Task: estimate the DFT (PBE) result for CaCu5-type LaCo₅.
Answer: magnetization M 1.14 μB per atom
When it is measured, the net moment is 1.41 μB/atom (at 4.2 K, by magnetisation measurements).

Task: estimate the DFT (PBE) result for D03 Fe₃Ga [Fm3̄m].
Answer: magnetization M 1.54 μB per atom

Q: What does HSEsol give for TiCr₂NbO₈ [Cmmm] (on the lattice of TiRu2NbO8)?
A: The magnetization M is 0.42 μB per atom.

Task: estimate the PBE+U result for Co₃Mn₂RuO₈ [C2/m].
Answer: magnetization M 0.50 μB per atom

Q: What does r2SCAN meta-GGA give for Ba2FeGe2O7 [P-421m]?
A: The magnetization M is 0.00 μB per atom.

Task: estimate the r2SCAN meta-GGA result for TbCuIn [P6̄2m] (-2.25% biaxial strain in the (0001) plane).
Answer: magnetization M 2.16 μB per atom

Q: What does DFT (PBE) give for YNi₂Si [P6₃/mmc]?
A: The magnetization M is 0.00 μB per atom.

Task: estimate the DFT (PBEsol) result for PdNi [P-6m2] (+2.25% biaxial strain in the (10-10) plane, other dimensions held).
Answer: magnetization M 0.55 μB per atom

Task: estimate the PBE+U result for Na₆Li₂Ni₅O₁₀ [Cm].
Answer: magnetization M 0.09 μB per atom

Task: estimate the SCAN result for MnSnNP [P3m1].
Answer: magnetization M 0.69 μB per atom

Task: estimate the r2SCAN meta-GGA result for VTaSe₄ [P6̄m2] (spins ferromagnetic).
Answer: magnetization M 0.28 μB per atom

Q: What does DFT-LDA give for CeLaCo2Si2 [P4mm] (+1% biaxial strain in the (001) plane)?
A: The magnetization M is 0.04 μB per atom.

Q: What does r2SCAN meta-GGA give for Ca₃NiTiO₆ [R3̄c]?
A: The magnetization M is 0.18 μB per atom.

Q: What does PBE+U give for sodium chromite [C2/m] (at 12 GPa)?
A: The magnetization M is 0.00 μB per atom.

Task: estimate the DFT (PBE) result for vanadium dioxide [Pnma].
Answer: magnetization M 0.33 μB per atom

Task: estimate the r2SCAN meta-GGA result for BiCrMoO₆ [P4₂nm].
Answer: magnetization M 0.33 μB per atom

Q: What does DFT (PBE) give for Mn6Mg2CN [P4/mmm]?
A: The magnetization M is 0.99 μB per atom.

Q: What does DFT (PBE) give for MnSnN₂ [C2/m]?
A: The magnetization M is 0.00 μB per atom.

Q: What does mBJ give for NaY₂FeO₆ [R3̄] (+3% uniaxial strain along [0001], other dimensions held)?
A: The magnetization M is 0.30 μB per atom.

Task: estimate the DFT (PBEsol) result for MnFe₃Co₄ [Cm] (+0.8% biaxial strain in the (001) plane).
Answer: magnetization M 2.13 μB per atom

Q: What does HSE06 hybrid DFT give for CoZnCr₄O₈ [F4̄3m]?
A: The magnetization M is 1.07 μB per atom.

Task: estimate the PBEsol+U result for a nanosheet of PbMnCl₂I₂ (+4.8% biaxial strain in its plane).
Answer: magnetization M 0.83 μB per atom

Q: What does DFT-LDA give for Fe₄Co₃Ni [P4/mmm] (+2.25% shear strain between [100] and [001])?
A: The magnetization M is 2.06 μB per atom.

Task: estimate the DFT (PBE) result for Co₄GeSi [P6̄m2] (on the lattice of Pd4GeSi).
Answer: magnetization M 0.73 μB per atom

Q: What does DFT (PBE) give for KFeSe2 [C2/c] (-3% biaxial strain in the (001) plane) (remark: not the ground state)?
A: The magnetization M is 0.71 μB per atom.

Q: What does DFT (PBE) give for CsTiBr3 [P63/mmc] (+1% uniaxial strain along [1-100])?
A: The magnetization M is 0.30 μB per atom.

Task: estimate the DFT (PBEsol) result for TaMn₆Al₃As₃ [P6̄m2] (-3.6% biaxial strain in the (0001) plane).
Answer: magnetization M 0.76 μB per atom

Task: estimate the DFT (PBEsol) result for cubic cobalt(II) oxide [Fm3̄m] (remark: not the ground state).
Answer: magnetization M 1.46 μB per atom

Q: What does HSEsol give for spinel CdCr2Se4 [Fd-3m]?
A: The magnetization M is 0.86 μB per atom.
Measurements on it find a saturation moment per atom of 0.8443 μB (single crystal, 4.5 K, dc saturation magnetization at 60 kOe).

Q: What does r2SCAN+D3(BJ) give for TaTiV₂O₈ [Cm]?
A: The magnetization M is 0.25 μB per atom.

Q: What does r2SCAN meta-GGA give for Co3PtPd8Ni4 [R3m] (at 16 GPa)?
A: The magnetization M is 0.70 μB per atom.

Task: estimate the DFT (PBEsol) result for CuFeSe2 [P-42m] (-3% biaxial strain in the (001) plane).
Answer: magnetization M 0.00 μB per atom